crystal & space group & theory & result & expt. \\
\hline
CsTl3I4 & Cmmm & G0W0 with spin-orbit coupling & computed band-gap energy 3.48 eV & - \\
RbIn4Br5 & P4/mmm & hybrid DFT (HSE06) & computed band-gap energy 1.88 eV & - \\
KLuS2 & R-3m, #166 & r2SCAN+rVV10 & net magnetization 0.00 μB/atom & - \\
BaCu2Ga & P63/mmc & PBEsol with the coupling to phonons & γ 7.96 mJ/(mol K²) & - \\
Li2Au & I4/mcm, #140 & DFT (r2SCAN) & flat-surface solar absorptance 24 %; −Re(ε)/Im(ε) at a wavelength of 633 nm 2.16; reflectance at 633 nm 79 %; light transmittance τv of a layer of thickness 10 nm under daylight illumination 54 % & - \\
AgNO3·H2O & C2, #5 & r2SCAN+D4 & D_calc 3.47 g/cm3 & - \\
Ba2FeNbO6 & P4/mmm & r2SCANh & electronic band gap (r2SCANh hybrid meta-GGA) 1.28 eV; minimum direct gap minus fundamental gap from r2SCANh 0.63 eV & - \\
Mo2B & I4/m & DFT (r2SCAN) & net magnetization 0.00 μB/atom & - \\
HfFeSi & Pnma & DFT (PBEsol) & formation enthalpy -0.83 eV/atom & - \\
CaBe2As2 & P-3m1 & r2SCAN+rVV10 & computed band-gap energy 0.94 eV & - \\
TiPt8 & I4/mmm & isotropic Eliashberg theory in PBEsol & superconducting transition temperature from isotropic Eliashberg theory 0.0 K & - \\
Li2Si5O11 & C2, #5 & r2SCAN+rVV10 & total (electronic + ionic) dielectric constant 4.1 & - \\
LiNbF6 & R-3 & r2SCAN+D4 & computed band-gap energy 6.15 eV & - \\
Sr3TiNb2O10 & Cmcm, #63 & DFT (PBEsol) & D_calc 5.25 g/cm3 & - \\
LiBeBO3 & P63/m, #176 & DFT (r2SCAN) & mean atomic volume 8.4 A^3/atom & LiBeBO3 (P-1): volume 8.54 Å³/atom (293 K, diffraction) \\
vacancy-ordered double perovskite Rb2TeCl6 & - & r2SCAN+rVV10 & D_calc 3.25 g/cm3; decomposition energy (negative if stable) -87 meV per atom; atomisation energy per atom 2.90 eV/atom & density 3.16 g/cm³ (K2PtCl6 type, 298 K, under carbon tetrachloride, pycnometry) \\